PET-OMat-S (machine-learned potential) gives La2CuBiS5 (No. 46) (remark: without LO-TO splitting) a highest optical phonon frequency at Γ of 347 cm-1.

r²SCAN predicts that Rb2MoOBr5 (I4mm) (remark: without LO-TO splitting) has a highest optical phonon frequency at Γ of 976 cm-1.

PET-MAD-S 1.6 (machine-learned potential) predicts that Zn2Si (No. 225) ((001) in-plane biaxial strain of -2%) (remark: without LO-TO splitting) has a highest optical phonon frequency at Γ of 231 cm-1.

BLYP gives GaB3As3Bi (No. 156) (remark: without LO-TO splitting) a highest optical phonon frequency at Γ of 595 cm-1.

HSE06 predicts that BaMgTe2 (Cmcm) (remark: without LO-TO splitting) has a highest optical phonon frequency at Γ of 283 cm-1.

PBEsol gives TaMoPt2Al4 (No. 47) (remark: without LO-TO splitting) a highest optical phonon frequency at Γ of 379 cm-1.

r²SCAN predicts that LaTeBr (No. 129) (remark: without LO-TO splitting) has a highest optical phonon frequency at Γ of 170 cm-1.

r²SCAN gives BaSrAu2P2 (P-3m1) (on the lattice of BaSrAg2P2) (remark: without LO-TO splitting) a highest optical phonon frequency at Γ of 176 cm-1.

PET-OMAD-S+D3(BJ) (machine-learned potential) gives LiBeP (R-3m) (remark: without LO-TO splitting) a highest optical phonon frequency at Γ of 561 cm-1.

r²SCAN+D3(BJ)-ATM predicts that Rb2TlInO4 (P2/m) (-1% biaxial strain in the (010) plane) (remark: without LO-TO splitting) has a highest optical phonon frequency at Γ of 475 cm-1.

PBEsol gives cubic CaSiO3 perovskite (remark: without LO-TO splitting) a highest optical phonon frequency at Γ of 735 cm-1.

BEEF-vdW gives ordered Mg0.5Cd0.5Se0.5Te0.5 (No. 160) (remark: without LO-TO splitting) a highest optical phonon frequency at Γ of 230 cm-1.

r²SCAN predicts that Al2O3 (C2/m) (remark: without LO-TO splitting) has a highest optical phonon frequency at Γ of 879 cm-1. Experimentally, Al2O3 (corundum, R-3c) has a highest zone-centre phonon of 751 cm⁻¹ (ceramic, Raman backscattering).

PBEsol predicts that NiCu3In2 (No. 164) ((10-10) in-plane biaxial strain of +2.4%) (remark: without LO-TO splitting) has a highest optical phonon frequency at Γ of 199 cm-1.

SevenNet-0 (machine-learned potential) predicts that Y4PdZn (No. 123) (remark: without LO-TO splitting) has a highest optical phonon frequency at Γ of 144 cm-1.

MACE-MPA-0 (machine-learned potential) predicts that SrPt3P (No. 107) (remark: without LO-TO splitting) has a highest optical phonon frequency at Γ of 362 cm-1.

MACE-MPA-0 (machine-learned potential) predicts that WPt3 (I4/mmm) (at 5 GPa) (remark: without LO-TO splitting) has a highest optical phonon frequency at Γ of 153 cm-1.

r²SCAN predicts that NiGaSn (F-43m) (remark: without LO-TO splitting) has a highest optical phonon frequency at Γ of 204 cm-1.

PBEsol predicts that FeCoB2 (No. 44) (at the lattice parameters of FeRuB2) (remark: without LO-TO splitting) has a highest optical phonon frequency at Γ of 765 cm-1.

PBEsol predicts that Be2Zn3Se4Te (No. 160) ((11-20) in-plane biaxial strain of -2%) (remark: without LO-TO splitting) has a highest optical phonon frequency at Γ of 561 cm-1.

PBEsol gives Ti3Fe2Zn (P4/mmm) (at 7.5 GPa) (remark: without LO-TO splitting) a highest optical phonon frequency at Γ of 365 cm-1.

r²SCAN gives ScAsS2 (P1) (remark: without LO-TO splitting) a highest optical phonon frequency at Γ of 375 cm-1.

HISS predicts that BaCu2As2 (No. 129) (remark: without LO-TO splitting) has a highest optical phonon frequency at Γ of 182 cm-1.

MACE-MPA-0 (machine-learned potential) gives LaAgOSe (No. 129) (remark: without LO-TO splitting) a highest optical phonon frequency at Γ of 423 cm-1.

PBEsol predicts that PbSi3C3Sn (No. 6) (+2% (001) biaxial strain, out-of-plane dimension fixed) (remark: without LO-TO splitting) has a highest optical phonon frequency at Γ of 819 cm-1.

PET-MAD-S 1.6 (machine-learned potential) gives TaTiRu3 (No. 63) (remark: without LO-TO splitting) a highest optical phonon frequency at Γ of 282 cm-1.

PBEsol gives BaSbO3 (R3) (on the lattice of BaBiO3) (remark: without LO-TO splitting) a highest optical phonon frequency at Γ of 605 cm-1. Measurements on unstrained BaSbO3 (breathing-distorted cubic perovskite, Fm-3m) find a highest zone-centre phonon of 672 cm⁻¹ (powder, Raman scattering).

PBEsol gives infinite-layer SrCuO2 (P4/mmm) (+1.6% biaxial strain in the (001) plane, other dimensions held) (remark: without LO-TO splitting) a highest optical phonon frequency at Γ of 461 cm-1. When unstrained SrCuO2 (Cmcm) is measured, the highest zone-centre phonon is 580 cm⁻¹ (single crystal, polarized far-infrared reflectivity fit).

SOGGA predicts that MgLa2TiO6 (No. 148) (remark: without LO-TO splitting) has a highest optical phonon frequency at Γ of 724 cm-1. As measured, MgLa2TiO6 (P21/c) has a highest zone-centre phonon of 722.2 cm⁻¹ (powder, Raman).

PBEsol gives ordered Ca2NCl0.5I0.5 (No. 166) ((11-20) in-plane biaxial strain of +2.4%) (remark: without LO-TO splitting) a highest optical phonon frequency at Γ of 474 cm-1.

HSE06 predicts that AgCu2Al3 (No. 164) (remark: without LO-TO splitting) has a highest optical phonon frequency at Γ of 298 cm-1.

HSE06 gives Ti (No. 191) (ε_[1-100] = -1.2%, uniaxial) (remark: without LO-TO splitting) a highest optical phonon frequency at Γ of 252 cm-1.